| formula | symmetry | system | functional | remark | result | experimental value |
|---|---|---|---|---|---|---|
| Ru₂AuAl₃ | Cmmm, no. 65 | - | DFT-PBEsol | without LO-TO splitting | ω_max(Γ) 344 cm⁻¹ | - |
| Ag3AuS2 | R32 | - | DFT-PBEsol | - | theoretical min. direct gap 1.453 eV | - |
| MoNiCu | I4mm, no. 107 | - | HISS | - | lowest zone-center optical phonon frequency (negative if imaginary) 162.7 cm⁻¹ | - |
| ZrPt₈ | I4/mmm, no. 139 | - | DFT-HSE06 | - | theoretical bandgap 0.00 eV | - |
| RaSnCl₅F | Cm, no. 8 | - | rev-vdW-DF2 | doubtful: it includes the strain energy of another functional's geometry | enthalpy of formation -1.96 eV per atom | - |
| Mg₂CdZnSe₄ | R3m, no. 160 | - | MS0 | - | V/N 26.1 Å³/atom | - |
| EuNiZnAl₂ | I4mm, no. 107 | - | DFT-PBEsol | without LO-TO splitting | ω_max(Γ) 316 cm⁻¹ | - |
| BaAuGe₂ | R-3m, no. 166 | - | DFT-PBEsol | - | elastic-constant Debye temperature T_D 200.3 K | - |
| MgZn3Te4 | P-43m | -3% biaxial strain in the (110) plane | DFT-HSE06 | - | theoretical bandgap 2.25 eV | unstrained MgZn3Te4 (alloy, F-43m): band gap = 2.4 eV (UV-vis-NIR transmittance) |
| orthorhombic perovskite strontium zirconium trioxide | Pnma, no. 62 | shear strain of +2.25% between the [010] and [100] directions | PET-MAD-S 1.6 (machine-learned potential) | - | E_strain 2.005 meV atom⁻¹; σ_shear 2.052 GPa | - |
| Cd₄SSeTe₂ | P3m1, no. 156 | - | PET-OMAD-S (machine-learned potential) | without LO-TO splitting | ω_max(Γ) 267 cm⁻¹ | - |
| In₅As₄Sb | R3m, no. 160 | P = 1.5 GPa | DFT-r2SCAN | - | a 4.346 angstrom; lattice constant c 53.27 angstrom; ρ_calc 5.691 g/cm^3; avg. NN distance r_NN 2.638 angstrom; shortest bond length from As to its first coordination sphere 2.613 angstrom; distance from As to its farthest first-shell neighbor 2.646 angstrom | - |
| palmierite-type Ba₃Nb₂O₈ | - | - | DFT-PBEsol | - | lowest zone-center optical phonon frequency (negative if imaginary) -60.20 cm⁻¹ | - |
| RbLiZnF₆ | P312, no. 149 | +0.75% uniaxial strain parallel to [0001] | DFT-PBEsol | - | E_strain 0.065 meV atom⁻¹; axial stress under uniaxial loading (tensile positive) 0.208 GPa | - |
| stannite Cu₂HgSnSe₄ | - | - | r²SCAN+SOC | - | enthalpy of formation -0.34 eV per atom | - |
| bismuth sulphide | R-3c, no. 167 | - | DFT-HSE06 | - | theoretical min. direct gap 1.866 eV | Bi2S3 (Pnma): smallest direct gap = 1.7 eV (electrodeposited film) |
| Fe₂Co₃Ge | P-3m1, no. 164 | - | DFT-PBEsol | - | polycrystalline shear wave velocity 3.130 km/s; elastic-constant Debye temperature T_D 466.5 K | - |
| Cd₈S₆SeTe | R3m, no. 160 | - | r²SCAN+D3(BJ)-ATM+SOC | doubtful: it includes the strain energy of another functional's geometry | enthalpy of formation -0.77 eV per atom | - |
| Sr₂RhAl | R3m, no. 160 | - | PET-OMat-S (machine-learned potential) | - | stiffness matrix element C44 6.19 GPa; polycrystalline Poisson's ratio ν (Hill average) 0.333; polycrystalline longitudinal sound velocity 3.468 km/s; polycrystalline shear wave velocity 1.734 km/s; elastic-constant Debye temperature T_D 179.6 K | - |
| Ag₂ScBO₄ | I-4, no. 82 | shear strain of +3.6% between the [100] and [001] directions | PET-MAD-S 1.6 (machine-learned potential) | - | E_strain 0.302 meV atom⁻¹; σ_shear 0.408 GPa | - |
| MgZn4S3Se2 | R3m | - | DFT-r2SCAN | - | enthalpy of formation -1.06 eV per atom | - |
| NiAl₅ | C2/m, no. 12 | - | EAM (force field) | without LO-TO splitting | ω_max(Γ) 315 cm⁻¹ | - |
| CsKCd₂As₂ | P-3m1, no. 164 | - | DFT-r2SCAN | doubtful: the gap is so narrow that the bands may be inverted | conduction-band effective mass 0.02 m0 | - |
| Th₄Si₃GeSe₄ | C2/m, no. 12 | - | HISS | doubtful: the cell and its end members may not have kept one structure | alloy formation enthalpy from the I4/mmm parent compounds ThSiSe and ThGeSe 1.107 meV atom⁻¹ | - |